Calculated properties

When Hf$_2$ZrVN$_4$ (Pmm2, No. 25) is calculated with MACE-MPA-0 (machine-learned potential), the G$_H$ is 119.5 GPa, the polycrystalline Young's modulus (Hill) is 309.0 GPa, the polycrystalline Poisson's ratio ν (Hill average) is 0.292, the longitudinal sound velocity v$_l$ (polycrystalline) is 6.318 km/s, the polycrystalline transverse sound velocity is 3.423 km/s and the Debye characteristic temperature from elastic data is 506.8 K.
When a two-dimensional structure of GeInSbTe₄ (at the lattice parameters of GeBiSbTe₄) is calculated with DFT-PBEsol, the effective mass of electrons is 0.24 mₑ.
When cubic perovskite BaMoO$_3$ (2 GPa) is calculated with DFT-PBEsol, the electronic DOS in a window of about ±0.2 eV centered on the Fermi energy is 0.360 states/eV per atom.
When PtNi$_2$ (I4/mmm, No. 139) is calculated with DFT-PBE, the atomic volume is 12.6 Å³/atom.
When rock-salt CaSe (Fm-3m) is calculated with GW (G0W0 from PBE), the calculated electronic band gap is 3.66 eV. In the lab, it shows a band gap of 3.85 eV (NaCl type, single crystal, 2 K, indirect, X conduction band to Gamma valence band).
When CeLaCo2Si2 (P4mm) (+1% biaxial strain in the (001) plane) is calculated with DFT-PBEsol, the lattice parameter a is 4.023 Å, the unit-cell edge length c is 6.831 Å, the calculated density is 6.806 g cm⁻³, the mean nearest-neighbour (NN) spacing is 2.531 Å, the shortest Co–X distance (X in the first shell) is 2.309 Å and the longest center-to-vertex distance in the Co coordination polyhedron is 2.338 Å.
When PbSiS₃ (R3c) (+1% [0001] uniaxial strain) is calculated with PET-OMat-S (machine-learned potential), the strain energy is 0.084 meV per atom and the uniaxial tensile stress (negative in compression) is 0.124 GPa.
We ran CHGNet 0.3.0 (machine-learned potential) on a sheet of TaSe2 and found that its in-plane ⟨Y$_{2D}$⟩ is 42.91 N/m.
When L10 PtHg is calculated with DFT-PBEsol, the atomic volume is 17.3 Å³/atom. Experiment gives it a volume of 16.88 Å³/atom (diffraction).
When Sn$_3$GeO$_8$ (C2/m, No. 12) ((010) in-plane biaxial strain of +1.5%) is calculated with DFT (LDA), the reciprocal of the direction-averaged inverse hole effective mass is 1.609 mₑ.
We ran AM05 on TiNbAl$_6$ (Cmmm, No. 65) and found that its electronic DOS in a window of about ±0.2 eV centered on the Fermi energy is 0.312 states/eV per atom.
We ran GFN1-xTB (tight binding) on wurtzite GaN (P63mc) (+1.6% biaxial strain in the (10-10) plane) and found that its strain energy is 4.025 meV per atom and its average in-plane stress (tensile positive) is 3.041 GPa.
We ran DFT-PBEsol on LaFeGa$_2$O$_6$ (I$\bar{4}$2m, No. 121) and found that its calculated density is 6.636 g cm⁻³, its mean nearest-neighbour (NN) spacing is 2.012 Å, its lattice parameter a is 5.347 Å, its unit-cell edge length c is 7.532 Å and its ⟨d$_{NN}$⟩ (Ga site, 6-fold coordination) is 1.962 Å.
When antimony arsenide (R3m, No. 160) (shear strain of +1.5% between the [11$\bar{2}$0] and [0001] directions) is calculated with DFT-r2SCAN, the mean nearest-neighbour (NN) spacing is 2.725 Å, the shortest As–X distance (X in the first shell) is 2.725 Å and the longest center-to-vertex distance in the As coordination polyhedron is 2.736 Å.
When FeCoB$_2$ (P2$_1$/m, No. 11) is calculated with DFT-PBE, the lattice parameter a is 3.956 Å, the b-axis lattice constant is 3.010 Å, the unit-cell edge length c is 5.273 Å, the calculated density is 7.215 g cm⁻³ and the mean nearest-neighbour (NN) spacing is 1.958 Å.
When Ti$_2$CuAl (Cmmm, No. 65) is calculated with DFT-PBEsol, the atomic volume is 14.8 Å³/atom.
We ran PET-MAD-S 1.6 (machine-learned potential) on Al5PAs2Sb2 (Cm) (+2.4% uniaxial strain along [001]) and found that its atomic volume is 25.2 Å³/atom.
When SiGe (Pmma, No. 51) is calculated with AM05 (remark: without LO-TO splitting), the highest-frequency Γ mode without LO–TO splitting is 479 cm-1. Experimentally, Si0.5Ge0.5 (diamond-type random alloy, Fd-3m) has a highest zone-centre phonon of 490 cm⁻¹ (film, 300 K, Raman scattering).
When a nanosheet of VSSe (ε$_{biax}$ = +1% in plane) is calculated with rSCAN, the electronic DOS in a window of about ±0.2 eV centered on the Fermi energy is 0.349 states/eV per atom, the spin polarisation in the vicinity of the Fermi level is 64.75 % and the highest spin magnetic moment among all atomic sites is 1.153 μB.
We ran DFT-PBEsol on vanadium monoselenide (Cmcm, No. 63) ((001) in-plane biaxial strain of +1%) and found that its lattice parameter a is 3.816 Å, its b-axis lattice constant is 6.012 Å, its unit-cell edge length c is 5.871 Å, its calculated density is 6.406 g cm⁻³, its mean nearest-neighbour (NN) spacing is 2.555 Å and its shortest Se–X distance (X in the first shell) is 2.555 Å.
When WMoTe$_4$ (P$\bar{6}$m2, No. 187) ((0001) in-plane biaxial strain of +1.6%, no out-of-plane cell relaxation) is calculated with HSE06@PBE, the calculated electronic band gap is 1.09 eV.
We ran PW91 on V3GaO6 (R3) (remark: doubtful: it includes the strain energy of another functional's geometry) and found that its formation energy from the elements is -1.93 eV/atom.
We ran DFT (LDA) on Pt$_2$CuAl (P4/mmm, No. 123) (uniaxially strained by -1.5% along [110]) and found that its lattice parameter a is 3.881 Å, its unit-cell edge length c is 3.503 Å, its calculated density is 15.13 g cm⁻³, its mean nearest-neighbour (NN) spacing is 2.614 Å, its shortest Al–X distance (X in the first shell) is 2.614 Å and its longest center-to-vertex distance in the Al coordination polyhedron is 2.765 Å.
When B2 CoFe is calculated with DFT-PBEsol, the electronic DOS in a window of about ±0.2 eV centered on the Fermi energy is 0.733 states/eV per atom, the spin polarisation in the vicinity of the Fermi level is -62.17 %, the G$_H$ is 101.8 GPa, the polycrystalline Young's modulus (Hill) is 264.4 GPa, the elastic tensor component C$_{11}$ is 294.7 GPa and the elastic tensor component C$_{12}$ is 179.9 GPa.